DFT results

Formula & Space group & Functional & Shear modulus G [GPa] & Young modulus [GPa] & ν & ρ [g/cm^3] & B [GPa] & Universal elastic anisotropy index & observed \\
\hline
Zr2Co & I4/mcm, No. 140 & DFT (r2SCAN) & 28.2 & 77.7 & 0.38 & 7.18 & 107 & 3.0 & bulk modulus 100 GPa (tetragonal CuAl2-type, 303 K, high-pressure synchrotron XRD) \\
BaMg2PtZn & I4mm, No. 107 & DFT (r2SCAN) & 18.9 & 50.0 & 0.32 & 6.11 & 45.8 & 0.12 & - \\
MnAsO4·H2O & C2/c, No. 15 & r2SCAN+U & 34.1 & 86.7 & 0.27 & 3.66 & 58.0 & 0.69 & - \\
BaCaPd4In2 & P-6m2, No. 187 & DFT (r2SCAN) & 24.0 & 62.6 & 0.30 & 7.41 & 48.6 & 0.72 & - \\